Computed values

PBE+D3(BJ) predicts that ZrTi3N4Cl4 (Cmm2) has a formation energy from the elements of -1.67 eV/atom.
PW91 predicts that Co3Cu3Sn2 (R3m) has a mean density of states in a window of roughly ±0.2 eV centred on E_F of 0.940 states/eV per atom, a degree of spin polarisation around E_F of -56.96 % and a highest spin moment of any atom of 1.345 μB.
PET-OMat-S+D3(BJ) (machine-learned potential) gives AlBNAs (P-6m2) (+0.5% biaxial strain in the (0001) plane) an atomic volume of 15.5 A^3/atom.
r²SCAN predicts that Ni4TiSi3 (R3) has a mean density of states in a window of roughly ±0.2 eV centred on E_F of 0.627 states/eV per atom.
PBE+D3(BJ) predicts that P-gold monobromide (-1.5% uniaxial strain along [100]) has a unit cell dimension c of 12.46 angstrom, a density of 8.472 g/cm³, a nearest-neighbor distance averaged over all atoms of 2.494 angstrom, a shortest Br nearest-neighbour distance of 2.494 angstrom, a longest center-to-vertex distance in the Br coordination polyhedron of 2.494 angstrom and an average lateral strain of 0.590 %. Experimentally, unstrained AuBr (P42/ncm) has a = 4.296, c = 12.146 Å (diffraction). Experimentally, unstrained AuBr (phase not stated) has a density of 7.9 g/cm³.
GGA-PBEsol gives gamma-titanium monoaluminide (-1% uniaxial strain along [100]) a lowest q = 0 optical phonon frequency ν_opt (minus sign if imaginary) of 269.8 cm^-1.
r²SCAN predicts that TiRuO4 (P21/c) (remark: doubtful: it includes the strain energy of another functional's geometry) has a formation energy from the elements of -2.04 eV/atom.
SCAN gives SnSi2 (Fm-3m) a mean density of states in a window of roughly ±0.2 eV centred on E_F of 0.566 states/eV per atom and a mean carrier speed at the Fermi energy of 11.43 10⁵ m/s.
GGA-PBEsol predicts that a 2D sheet of GeBiSbSe4 (+2.4% biaxial strain in its plane) (remark: doubtful) has an E_vac − E_F of 5.79 eV.
SevenNet-l3i5 (machine-learned potential) gives CoAs (P63/mmc) a VRH shear modulus G of 57.57 GPa, an E_VRH of 154.6 GPa, an energy per atom referenced to the Pnma structure of 29.85 meV atom⁻¹, a Poisson's ratio (Voigt–Reuss–Hill average) of 0.342, a polycrystalline P-wave velocity of 5.464 km/s and an aggregate shear-wave velocity V_S of 2.675 km/s.
SevenNet-l3i5 (machine-learned potential) gives YSc6InN8 (Pm) a formation energy from the elements of -1.62 eV/atom.
LDA predicts that hexagonal zinc telluride (P63mc) has an elastic stiffness coefficient c33 of 110.5 GPa, an elastic stiffness coefficient c44 of 20.79 GPa, a Poisson's ratio (Voigt–Reuss–Hill average) of 0.303, a polycrystalline P-wave velocity of 3.902 km/s, an aggregate shear-wave velocity V_S of 2.073 km/s and a Debye temperature Θ_D from the average sound velocity of 229.9 K. As measured, ZnTe (F-43m) has a Poisson's ratio of 0.3 and a longitudinal speed of sound of 3.8 km/s (298 K). As measured, ZnTe (phase not stated) has a Debye temperature of 220 K (calorimetric, T to 0 limit, from fit to heat capacity data).
r²SCAN gives SiS2 (P6222) a calculated minimum direct band gap of 2.373 eV.
PET-MAD-S 1.6 (machine-learned potential) gives Hg2Cd4Se3Te3 (P3m1) a lowest q = 0 optical phonon frequency ν_opt (minus sign if imaginary) of 15.66 cm^-1.
MACE-MPA-0 (machine-learned potential) predicts that PbAl2TiO6 (R32) has a formation energy from the elements of -2.50 eV/atom.
PBEsol+D3(BJ) predicts that InAlPSb (Pmm2) (-1.2% uniaxial strain along [001]) has an atomic volume of 26.4 A^3/atom.
r²SCAN gives BeHg2Cd2Te5 (R3m) a calculated minimum direct band gap of 0.298 eV.
PET-MAD-S 1.6 (machine-learned potential) predicts that Ti2CN (P4/mmm) has a formation energy from the elements of -1.55 eV/atom.
GGA-PBE predicts that Ti2Ni2GeSi3 (Pm) (+2% uniaxial strain along [100]) has an atomic volume of 14.2 A^3/atom.
PET-OMat-S (machine-learned potential) predicts that Fe2PI (P-6m2) (remark: without LO-TO splitting) has an ω_max(Γ) of 318 cm^-1.
GGA-PBEsol gives Ga3AlP3As (R3m) a cell parameter a of 3.889 angstrom, a unit cell dimension c of 38.12 angstrom, a density of 4.030 g/cm³ and a nearest-neighbor distance averaged over all atoms of 2.366 angstrom.
PET-MAD-S 1.6 (machine-learned potential) gives NaAg3I4 (P-43m) a B_0 of 22 GPa.
PBE+D3(BJ) gives SbVTe4 (Pmn21) (-1% biaxial strain in the (001) plane) a mean density of states in a window of roughly ±0.4 eV centred on E_F of 0.717 states/eV per atom.
rev-vdW-DF2 gives AsGe2BiSe5 (P3m1) (on the lattice of SbGe2BiSe5) (remark: doubtful: the gap is so narrow that the bands may be crossed or inverted) a calculated E_g of 0.07 eV.
GW (G₀W₀@PBEsol) predicts that tetragonal BaTiO3 (P4mm) has a calculated E_g of 3.42 eV. Measurements on it find a band gap of 3.3 eV (perovskite, approximate).
HSE06@PBE predicts that corundum-type In2O3 (R-3c) has a calculated minimum direct band gap of 2.711 eV. Measurements on In2O3 (cubic bixbyite, Ia-3) find a band gap of 2.9 eV.
GGA-PBEsol gives PtInAl2 (P-3m1) an atomic volume of 20.0 A^3/atom.
HSE03 predicts that cubic monostrontium ruthenate (remark: not the ground state) has a calculated E_g of 0.00 eV. Experiment gives SrRuO3 (Pnma) a band gap of 0 eV (a metal, no gap).
GGA-PBEsol predicts that PbSb (P-6m2) has a density of 9.776 g/cm³, a nearest-neighbor distance averaged over all atoms of 3.335 angstrom, a cell parameter a of 3.335 angstrom, a unit cell dimension c of 5.801 angstrom and a mean bond length between the Sb site and its 12 nearest neighbours of 3.408 angstrom.
GGA-PBEsol gives Ru2NiAl (Fm-3m) (remark: without LO-TO splitting) an ω_max(Γ) of 350 cm^-1.
GGA-PBEsol gives In2GaP3 (P3m1) (-0.75% uniaxial strain along [0001]) a cell parameter a of 4.060 angstrom, a unit cell dimension c of 9.887 angstrom, a density of 4.616 g/cm³, a nearest-neighbor distance averaged over all atoms of 2.443 angstrom, a shortest P nearest-neighbour distance of 2.344 angstrom and a longest center-to-vertex distance in the P coordination polyhedron of 2.538 angstrom.
r²SCAN gives cubic caesium germanium bromide a density of 4.369 g/cm³, a nearest-neighbor distance averaged over all atoms of 2.995 angstrom, a cell parameter a of 5.531 angstrom and a mean bond length between the Ge site and its 6 nearest neighbours of 2.766 angstrom.